Computed values

Within AM05, La substituting for Sr in Sr2Au3Al6 (P31m) (1 in 6) (remark: doubtful: it includes the strain energy of another functional's geometry) is found to have a substitution energy E_sub of -0.6 eV.
The (001) surface plane of monoclinic V2Au (C2/m) (film thickness 5.9 Å) was studied in GGA-PBEsol, where its surface energy σ equals 1.8 J/m².
The (100) surface plane of tetragonal Y8Al (I4/mmm) (film thickness 10.4 Å) was studied in GGA-PBEsol, where its surface energy σ equals 1.2 J/m².
A (100) film of Sc4FeCo3 (about 9 Å thick ({110} on the underlying cubic axes), with Ir for the outermost Co) was studied in r²SCAN (remark: doubtful), where its vacuum work function equals 4.2 eV.
Na substituting for Ta in Ta2GaC MAX phase (P63/mmc) (1 in 16) was studied in r²SCAN, where its density of states N(E) averaged over approximately EF ± 0.4 eV equals 0.312 states/eV per atom.
Zr2Pd9Cu (P4/mmm) was studied in r²SCAN+D3(BJ)-ATM, where its density of states N(E) averaged over approximately EF ± 0.4 eV equals 0.584 states/eV per atom.
The (110) surface plane of tetragonal Al2GeS (I-42d) (film thickness 5.9 Å) was studied in EV93, where its computed band gap Eg equals 0.0 eV.
Within WC, the (110) surface plane of cubic MnFeAl2 (Fm-3m) (film thickness 8.2 Å) (remark: doubtful: it includes the strain energy of another functional's geometry) is found to have a surface energy σ of 1.9 J/m².
A (100) film of Rh2InSn (parent-cubic {110} orientation, thickness of about 9 Å, with replacement of the outermost indium by iron) was studied in r²SCAN, where its net spin moment equals 0.5 μB per atom.
A Lu_Zr center (site 2 of 2) in trigonal HfZr2SiC4 (P3m1) (12.5% Lu doping) was studied in rSCAN, where its computed largest gap near EF equals 1.042 eV and its computed ε(lowest unoccupied) − ε(highest occupied) equals 0.000 eV.
Within HSE12s, the (101) surface plane of tetragonal Sc2Cu2Sn (P4/mbm) (film thickness 6.2 Å) (remark: doubtful: it includes the strain energy of another functional's geometry) is found to have a surface energy σ of 1.4 J/m².
Within HSE, a P_Hg center in stannite Cu2HgSnS4 (1 out of 4) is found to have a computed largest gap near EF of 0.331 eV and a computed ε(lowest unoccupied) − ε(highest occupied) of 0.000 eV. In the lab, undoped Cu2HgSnS4 (I-42m) shows a band gap of 0.83 eV (powder, UV/Vis/NIR diffuse reflectance).
Within GGA-PBEsol, triclinic Zn12SbAs7O24 (P1) is found to have a volume of 16 A^3/atom.
Within GGA-PBEsol, a neutral Va_Al center (next to 6 Al, 2 Pd and 6 Ru) in orthorhombic Ru3PdAl4 (Pmmm) (32-atom supercell, elemental reference states) is found to have a formation enthalpy of 4.3 eV.
A Cd_Mg center in tetragonal MgNbGa2 (P4/mmm) (1 out of 8) was studied in HSE, where its density of states N(E) averaged over approximately EF ± 0.4 eV equals 0.385 states/eV per atom.
tetragonal Y2Sc2In2O (I4/mmm) was studied in SCAN (remark: doubtful: the average over energy may be far from the value at the Fermi level itself, and can even change the other way), where its density of states N(E) averaged over approximately EF ± 0.4 eV equals 0.517 states/eV per atom.
An Al_Zn center (next to 4 Ir and 4 Zn) in cubic TaIrZn2 (F-43m) (1 out of 16) was studied in r²SCAN+rVV10, where its substitution energy E_sub equals -0.5 eV.
Within r²SCAN, Ta2Ir6B (Fm-3m) is found to have a lattice parameter a of 7.995 Å.
Within r²SCAN+rVV10, a sheet of monoclinic AgCrP2S6 (P2/c) (thickness of 2 layers) (remark: not the ground state) is found to have a net spin moment of 0.3 μB per atom.
The (100) surface plane of tetragonal AgZnAsO4 (I-4) (film thickness 7.5 Å) was studied in DFT-LDA, where its EA equals 5.8 eV.
A sheet of trigonal Mg2Al2Se5 (P-3m1) (1 ML) was studied in r²SCAN+D3(BJ), where its cleaving energy equals 0.3 J/m².
The (11-20) surface plane of rhombohedral ordered Mg0.8Cd0.2Te (R3m) (film thickness 4.6 Å) was studied in HLE16, where its ionization energy equals 7.1 eV.
A neutral Bi vacancy in PdSn6Bi2 (P31m) (27-atom cell, from the pure elements) was studied in SevenNet-l3i5 (machine-learned potential), where its formation enthalpy equals 0.3 eV.
Mo substituting for Re (site 2 of 3) in Cs4Re6Se13 (C2/c) (1 in 12) was studied in GGA-PBEsol, where its substitution energy E_sub equals -0.3 eV.